DFT results

crystal & symmetry & observed & functional & P-wave velocity [km/s] & transverse elastic wave velocity [km/s] & Debye temperature [K] \\
\hline
α-ClCs & Pm-3m & longitudinal speed of sound 2.82 km/s (ClCs type, 286 K, Hill average from single-crystal constants, ultrasonic pulse), transverse speed of sound 1.594 km/s (ClCs type, 286 K, Hill average from single-crystal constants, ultrasonic pulse), Debye temperature 168 K (ClCs structure, 0 K, from elastic constants, low-temperature limit) & vdW-DF2 & 2.91 & 1.62 & 160 \\
LaOs4Sb12 & Im-3 & Debye temperature 270 K (single crystal, calorimetric, relaxation calorimetry) & rev-vdW-DF2 & 4.31 & 2.40 & 272 \\
rhombohedral S & R-3 & S (α, orthorhombic, Fddd): Debye temperature 250 K (40 K) & rev-vdW-DF2 & 3.34 & 2.02 & 227 \\
GdMnO3 & Pnma & Debye temperature 474 K (orthorhombic, 300 K) & PBE+U & 5.62 & 3.00 & 433 \\
CdCr2Se4 spinel & - & Debye temperature 360 K (spinel, 90 K) & PBE+U & 4.15 & 2.11 & 245 \\
AlSb & F-43m & longitudinal speed of sound 4.91 km/s, transverse speed of sound 2.84 km/s, Debye temperature 294 K & rVV10 & 4.63 & 2.64 & 278 \\
half-Heusler BiLuPt & - & Debye temperature 190 K (cubic half-Heusler, calorimetric, specific heat) & vdW-DF2 & 3.08 & 1.54 & 171 \\
TiRh3 & Pm-3m & Debye temperature 526 K (calorimetric) & GGA-PBE & 6.23 & 3.52 & 477 \\